Experimentally, Te (P3121) has a work function of 4.95 eV. HSE06 predicts that the (001) surface of Te (space group Pm-3m) (9.7 Å film) (remark: doubtful) has an E_vac − E_F of 4.49 eV. MS1 gives the (11-20) surface of AlAuHf (space group P-6m2) (4.4 Å thick film) an E_vac − E_F of 4.40 eV. rVV10 predicts that a sheet of NbF4 (space group I4/mmm) (3 layers) has an E_vac − E_F of 5.40 eV. vdW-DF3-opt1 gives the (101) surface of La2NiGa10 (space group I4/mmm) (12.7 Å film) an E_vac − E_F of 4.25 eV. r2SCAN gives the (10-10) surface of AlNiGd (space group P-62m) (5.9 Å thick film) an E_vac − E_F of 2.88 eV. PBEsol predicts that the (100) surface of Zr2Ni2Sn (space group P42/mnm) (10.5 Å film) has an E_vac − E_F of 3.67 eV. r2SCAN+SOC predicts that the (100) surface of Pd3In (space group Pmmn) (6.9 Å film) has an E_vac − E_F of 4.71 eV. r2SCAN+D4 predicts that the (100) surface of Zn9Mg2Ca (space group C2/m) (4.2 Å thick film) has an E_vac − E_F of 4.06 eV. r2SCAN gives the (10-10) surface of ZnCuY (space group P-62m) (12.2 Å thick film) an E_vac − E_F of 3.18 eV. r2SCAN+SOC gives the (110) surface of Nb2VAu (space group P4/mmm) (11.4 Å film) an E_vac − E_F of 4.42 eV. HSE12s predicts that the (100) surface of Sc5AsSe5 (space group C2/m) (11.4 Å film) has an E_vac − E_F of 3.59 eV. mBEEF predicts that the (10-10) surface of InPt2Ca (space group P6_3/mmc) (3.9 Å thick film) has an E_vac − E_F of 3.60 eV. PBEsol gives the (110) surface of TaHfC2 (space group P4/nmm) (6.8 Å thick film) an E_vac − E_F of 3.55 eV. r2SCAN gives the (10-11) surface of InCu2Ag2 (space group R-3m) (7.5 Å thick film) an E_vac − E_F of 4.07 eV. AM05 predicts that the (10-10) surface of Pt2Nb3Ti4 (space group P-3m1) (7.7 Å thick film) has an E_vac − E_F of 3.39 eV. HSE12 predicts that the (010) surface of ordered Sr0.5Ca0.5Ga (space group Amm2) (8.5 Å thick film) has an E_vac − E_F of 2.74 eV. r2SCAN predicts that the (101) surface of Ga2CuTe4 (space group I-42m) (10.3 Å thick film) has an E_vac − E_F of 5.34 eV. HSE06 gives the (100) surface of AgTiZr (space group I4mm) (9.3 Å thick film) an E_vac − E_F of 3.35 eV. HSEsol gives the (100) surface of Ga2Ca3Ge2 (space group Immm) (10.1 Å thick film) an E_vac − E_F of 3.89 eV. optB88-vdW predicts that a thin (101)-oriented layer of AgSr2 (thickness ≈ 10 Å) has an E_vac − E_F of 2.70 eV. r2SCAN+SOC gives the (100) surface of Hf3P (space group I-4) (10.6 Å thick film) an E_vac − E_F of 3.45 eV. r2SCAN predicts that the (010) surface of Ga2AuPt (space group Pmc2_1) (12.7 Å thick film) has an E_vac − E_F of 4.60 eV. HSEsol predicts that the (100) surface of VGe2 (space group I4/mmm) (4.9 Å thick film) has an E_vac − E_F of 4.75 eV. LDA predicts that the (100) surface of CuAg4 (space group Cmcm) (7.9 Å thick film) has an E_vac − E_F of 4.40 eV.